Simulation summary

PET-OMAD-S (machine-learned potential) predicts that Li4Zn4As3P (P-43m) has a G$_{Hill}$ of 44.04 GPa, a Hill Young's modulus E$_H$ of 106.5 GPa, a maximum phonon frequency at Γ (simulation cell) of 380.2 cm-1, an alloy formation enthalpy from the F$\bar{4}$3m parent compounds LiZnP and LiZnAs of 3.407 meV per atom, a Poisson's ratio ν$_H$ in the Hill approximation of 0.209 and a polycrystalline longitudinal elastic wave velocity v$_l$ of 5.117 km/s.

PET-OMAD-S (machine-learned potential) gives hexagonal WC a G$_{Hill}$ of 256.7 GPa, a Hill Young's modulus E$_H$ of 625.2 GPa, a C$_{11}$ of 652.2 GPa, a C$_{12}$ of 190.7 GPa, a C$_{13}$ of 203.7 GPa and a C$_{33}$ of 844.9 GPa. In experiments on it, the shear modulus is 304 GPa (polycrystal, ultrasonic velocities to 14 GPa), the Young's modulus is 708.04 GPa (ceramic, hot-pressed), the C11 is 720 GPa (single crystal), the C12 is 254 GPa (single crystal, ultrasonic pulse-echo), the C13 is 267 GPa (single crystal) and the C33 is 972 GPa (single crystal, ultrasonic pulse-echo).

GGA-PBEsol predicts that rock-salt SrTe (Fm-3m) has a G$_{Hill}$ of 21.80 GPa, a Hill Young's modulus E$_H$ of 54.36 GPa, a C$_{11}$ of 86.49 GPa, a C$_{12}$ of 10.38 GPa, a C$_{44}$ of 14.75 GPa and a maximum phonon frequency at Γ (simulation cell) of 128.2 cm-1.

PET-OMAD-S (machine-learned potential) predicts that Cs$_3$Br$_2$Cl (P$\bar{3}$m1) has a G$_{Hill}$ of 9.08 GPa, a Hill Young's modulus E$_H$ of 22.93 GPa, a maximum phonon frequency at Γ (simulation cell) of 88.17 cm-1, an alloy formation enthalpy from the Pm$\bar{3}$m parent compounds CsCl and CsBr of 5.542 meV per atom, a Poisson's ratio ν$_H$ in the Hill approximation of 0.263 and a polycrystalline longitudinal elastic wave velocity v$_l$ of 2.508 km/s.